We ran GGA-PBEsol on cotunnite-type EuCl2 and found that its lattice constant a is 7.362 angstrom, its length of lattice vector b is 4.401 angstrom and its c-axis lattice parameter is 8.831 angstrom. Experiment gives EuCl2 (Pnma) a = 7.526 Å (powder XRD, on the paper's own axes).
When NbCu2 in P6/mmm is calculated with PET-MAD-S 1.6 (machine-learned potential) (remark: without LO-TO splitting), the highest Γ-point phonon frequency is 252 cm⁻¹.
When FeCo2(001) surface in C2/m (4.0 Å film) is calculated with SOGGA, the net magnetic moment μ is 2.11 Bohr magnetons per atom.
We ran mBEEF on NbRhAs2 in Pnma (remark: doubtful: it includes the strain energy of another functional's geometry) and found that its formation energy is -0.69 eV atom⁻¹.
When La2Cu2P3 in P-1 is calculated with HSE, the electronic density of states near the Fermi level (within about 0.4 eV) is 0.049 states/eV per atom.
When a neutral Ta-on-Nb antisite in TaNbRu4Co2 in P4/mmm (32-atom cell) is calculated with r²SCAN, the electronic density of states near the Fermi level (within about 0.4 eV) is 1.004 states/eV per atom.
We ran AM05 on the (11-20) surface of Mg2HgZnTe4 in P3m1 (11.2 Å film) and found that its calculated Eg (direct) is 1.732 eV.
We ran PET-OMat-S (machine-learned potential) on a neutral Co-site vacancy (VCo) in La2CoCuC in P4/mmm (30-atom cell, from the pure elements) and found that its formation energy is 2.90 eV.
When Pd2Sn3 in P63/mmc is calculated with r²SCAN, the lattice constant a is 4.351 angstrom, the c-axis lattice parameter is 13.13 angstrom, the mass density is 8.781 g/cm³, the average nearest-neighbor distance ⟨dNN⟩ is 2.732 angstrom and the minimum distance between any two atoms is 2.699 angstrom.
When a substitutional Ge impurity at the As site (GeAs) (3-fold site) in Ca3Cu2Mn2As4 in P-3m1 (1 in 12) is calculated with GGA-PBEsol, the electronic density of states near the Fermi level (within about 0.4 eV) is 0.307 states/eV per atom, the net μ_spin per cell is 0.016 Bohr magnetons and the maximum atom-resolved spin moment is 3.441 Bohr magnetons.
When CrMnSb2O8(100) surface in Cmmm (9.6 Å film) is calculated with r²SCAN (remark: not the ground state), the surface energy per unit area is 1.74 J/m^2.
We ran SevenNet-0 (machine-learned potential) on the neutral O interstitial (O_i) in BaLaPd2As2 in P-3m1 (24-atom cell, from the pure elements) and found that its formation energy is -2.21 eV.
When a neutral Ge antisite on the Si site (GeSi) in Mn10Ge3Si3 in P-62m (32-atom cell, from the pure elements) is calculated with r²SCAN, the formation energy is 0.45 eV.
We ran PBEsol+U+SOC on Pd substituting for Mo in α-MoO3 in Pnma (25% Pd) and found that its net μ_spin per cell is 2.053 Bohr magnetons, its maximum atom-resolved spin moment is 0.740 Bohr magnetons and its largest single-atom μ_orb (magnitude) is 0.017 Bohr magnetons.
When BiRhBr6 in C2 is calculated with rVV10, the formation energy is -0.84 eV atom⁻¹.
We ran r²SCAN on a neutral Ga-site vacancy (VGa) (next to 3 As and 1 P) in Ga3Al3PAs5 in Pm (24-atom cell) and found that its average outward relaxation of the first-neighbor shell around the defect is -0.023 angstrom and its displacement d_max of the most displaced host atom is 0.111 angstrom.